At the OFR2 level, a neutral gallium vacancy (site 3 of 6) in gallium aluminum antimonide Ga6AlSb7 (P1, No. 1) (28-atom cell, from the pure elements) (remark: doubtful: it includes the strain energy of another functional's geometry) shows a defect formation enthalpy ΔHf of 2.4 eV.
At the r2SCAN+rVV10 level, the (100) surface plane of lanthanum palladium gallium germanide LaPd2GaGe (P4/nmm, No. 129) (6.5 Å film) shows an average DOS within approximately ±0.2 eV of the Fermi level of 0.662 states/eV per atom.
According to r2SCAN+SOC, Pt8Al intermetallic (I4/mmm, No. 139) has an average DOS within approximately ±0.2 eV of the Fermi level of 0.893 states/eV per atom.
According to LAK, a neutral hydrogen vacancy in potassium sodium rhodium hydride K2NaRhH6 (P-3m1, No. 164) (30-atom cell) has a net spin magnetic moment per cell of 1 μB and a largest local spin magnetic moment μ_spin of 0.317 μB.
According to DFT (r2SCAN), MgCd3Ta4Cu16 intermetallic (P-43m, No. 215) has an average DOS within approximately ±0.4 eV of the Fermi level of 0.638 states/eV per atom and an alloy formation enthalpy from the F-43m parent compounds MgTaCu4 and CdTaCu4 of -2.804 meV atom⁻¹.
According to hybrid DFT (HSE06), Cl substituting for O (5-fold site) in RbLiCrO4 (P31c) (1 in 24) (remark: doubtful: the cell's symmetry or starting geometry may have kept it from a lower structure) has a computed highest occupied to lowest unoccupied eigenvalue gap of 2.471 eV.
According to DFT (PBEsol), a substitutional arsenic impurity at the antimony site in titanium copper antimonide TiCu2Sb (P4/mmm, No. 123) (1 in 8) has a substitution energy E_sub of -0.4 eV.
At the DFT (r2SCAN) level, a substitutional germanium impurity at the antimony site in InAl3P2Sb2 (Cmm2, No. 35) (1 in 8) shows a substitution energy E_sub of 0.9 eV.
According to r2SCAN+SOC, a neutral hydrogen interstitial in Mg2IrAl3 intermetallic (R-3m, No. 166) (24-atom cell) has an average DOS within approximately ±0.4 eV of the Fermi level of 0.321 states/eV per atom.
According to DD-r2SCANH, a substitutional antimony impurity at the selenium site (next to 3 W) in WMoS2Se2 (P3m1, No. 156) (12.5% Sb) has a computed width of the largest electronic gap close to EF of 0.866 eV and a computed highest occupied to lowest unoccupied eigenvalue gap of 0.000 eV. In experiments on WMoS2Se2 (alloy, P63/mmc), the optical gap is 1.74 eV (nanostructure, UV-Vis absorbance).
According to MS0, a neutral H vacancy in Fr2PdH6 (Fm-3m) (36-atom cell, from the pure elements) (remark: doubtful: it includes the strain energy of another functional's geometry) has a defect formation enthalpy ΔHf of 1.0 eV.
At the DFT (PBEsol) level, a neutral gallium vacancy (site 3 of 3) in Ca2Pt3InGa4 intermetallic (P-4m2, No. 115) (30-atom cell, from the pure elements) shows a defect formation enthalpy ΔHf of 0.6 eV.
According to SevenNet-l3i5 (machine-learned potential), AgCu (P4/mmm) has a GH of 26.50 GPa, a Young's modulus (Voigt–Reuss–Hill average) of 73.41 GPa, an elastic stiffness c11 of 128.3 GPa, an elastic stiffness c12 of 89.89 GPa, an elastic stiffness c13 of 100.8 GPa and an elastic stiffness c33 of 119.8 GPa.
At the hybrid DFT (HSE06) level, a substitutional zinc impurity at the silver site (site 3 of 4) in Pd3Ag7 intermetallic (P-1, No. 2) (1 in 21) (remark: doubtful: it includes the strain energy of another functional's geometry) shows a substitution energy E_sub of -0.7 eV.
At the DFT (r2SCAN) level, a substitutional gold impurity at the palladium site in L12 Pd3Sn (1 in 24) shows a substitution energy E_sub of 0.4 eV.
At the DFT (PBEsol) level, the (010) surface of TiWB2 (Pmc21) (13.4 Å film) shows a surface energy γ of 4.3 J/m².
At the DFT (r2SCAN) level, the (10-10) surface of ReB2-type WB2 (P63/mmc) (7.6 Å film) shows an average DOS within approximately ±0.2 eV of the Fermi level of 0.275 states/eV per atom.
According to DFT (PBEsol), Ga substituting for Sn in Na2MnSnSe4 (I-4) (1 in 4) (remark: doubtful) has a net spin magnetic moment per cell of 0.326 μB and a largest local spin magnetic moment μ_spin of 3.987 μB.
According to DFT (r2SCAN), the (010) surface plane of La3FeAu intermetallic (C2/m, No. 12) (7.7 Å film) has a mean NN distance of 2.671 angstrom, a film thickness measured between the outermost atomic centers of 7.557 angstrom and a minimum atomic pair distance r_min of 2.224 angstrom.
According to DFT (PBEsol), ordered In0.2Ga0.8Sb (I-4, No. 82) has a heat of formation of -0.1 eV per atom.
According to N12, ScMnPb intermetallic (P-62m, No. 189) has a net spin moment of 0.8 Bohr magnetons per atom.
At the DFT (r2SCAN) level, a substitutional nitrogen impurity at the oxygen site (next to 1 Sc and 2 Ta) in scandium tantalum oxide ScTaO4 (P21/c, No. 14) (1 in 24) shows an a-axis length of 5.727 angstrom, a b of 4.791 angstrom, a unit cell dimension c of 5.710 angstrom, an average distance from the impurity site to the 3 nearest atoms of 2.106 angstrom and a relative change in volume per atom of 0.590 %.
At the MACE-MPA-0 (machine-learned potential) level, IrCo5Ni intermetallic (I4mm, No. 107) shows a wavenumber of the lowest-lying optical phonon at the Brillouin zone centre (negative if imaginary) of 77.43 1/cm.
According to r2SCAN+SOC, RuRhCrFeP4 (Pm, No. 6) has a net spin moment of 0.2 Bohr magnetons per atom.